When BaI2 (Fm-3m, No. 225) is calculated with PET-MAD-S 1.6 (machine-learned potential), the bulk modulus is 21 GPa.

When SnI4 (P-43m, No. 215) is calculated with rev-vdW-DF2, the bulk modulus is 6 GPa. Measurements on SnI4 (Pa-3) find a bulk modulus of 7.9 GPa (298 K, isothermal).

When 1T-PtSe2 (P-3m1, No. 164) is calculated with optB88-vdW (remark: doubtful: it relaxed to a cell whose proportions differ from the given one's by over 8%), the bulk modulus is 45 GPa.

When GeBiSbTe4 (P2/m, No. 10) is calculated with PET-OMat-S (machine-learned potential), the bulk modulus is 34 GPa.

When CdSnO3 (C2/m, No. 12) is calculated with SevenNet-l3i5 (machine-learned potential), the bulk modulus is 98 GPa. Measurements on CdSnO3 (phase not stated) find a bulk modulus of 185 GPa.

When wurtzite AlP (P63mc) is calculated with WC, the bulk modulus is 87 GPa. Experimentally, AlP (F-43m) has a bulk modulus of 95 GPa.

When ScInO3 (R-3c, No. 167) is calculated with SevenNet-l3i5 (machine-learned potential), the bulk modulus is 132 GPa.

We ran PET-OMAD-S (machine-learned potential) on Mg3Zn3S5Se (P3m1) and found that its bulk modulus is 83 GPa.

When HfWN2 (Ama2, No. 40) is calculated with PET-MAD-S 1.6 (machine-learned potential), the bulk modulus is 287 GPa.

We ran PBEsol on Zn3S2Se (Imm2) and found that its bulk modulus is 74 GPa.

We ran MACE-MPA-0+D3(BJ) (machine-learned potential) on Zr5SiN8 (R-3m, No. 166) and found that its bulk modulus is 189 GPa.

When CdHgS2 (Cm) is calculated with MACE-MPA-0+D3(BJ) (machine-learned potential), the bulk modulus is 56 GPa.

When L12 NiAu3 (Pm-3m) is calculated with EAM (force field), the bulk modulus is 164 GPa.

We ran MACE-MPA-0+D3(BJ) (machine-learned potential) on In3GaAs2Bi2 (P-4m2, No. 115) and found that its bulk modulus is 50 GPa.

We ran MACE-MPA-0 (machine-learned potential) on Hf2TiVN4 (P2/m, No. 10) and found that its bulk modulus is 233 GPa.

We ran PET-OMat-S (machine-learned potential) on Hf2Zr2C3N (R-3m) and found that its bulk modulus is 230 GPa.

We ran PBEsol on NiZr (Pm-3m, No. 221) and found that its bulk modulus is 150 GPa.

When cubic SrZrO3 (at a pressure of 4.5 GPa) is calculated with rVV10, the bulk modulus is 175 GPa. In experiments on SrZrO3 (Pnma) at ambient pressure, the bulk modulus is 157 GPa (powder, quoted from McKnight et al. and Knight and Bull).

We ran r2SCAN on AuCd (Pm-3m, No. 221) (in the unit cell of AuZn) and found that its bulk modulus is 274 GPa.

When Ti (P6/mmm, No. 191) is calculated with GFN1-xTB (tight binding), the bulk modulus is 143 GPa. Measurements on it find a bulk modulus of 107 GPa (equation of state from high pressure-temperature diffraction).

When Mg6CdZnO8 (Cmmm) is calculated with MACE-MPA-0 (machine-learned potential), the bulk modulus is 148 GPa.

When Pd2Ni6Ge7Si (Pm) is calculated with SevenNet-0 (machine-learned potential), the bulk modulus is 136 GPa.

We ran PBE on CaAl2Si2-type BaCd2As2 (P-3m1) and found that its bulk modulus is 44 GPa.

We ran PBE on rock-salt NbC and found that its bulk modulus is 302 GPa. As measured, NbC (Fm-3m) has a bulk modulus of 320 GPa (298 K, isothermal).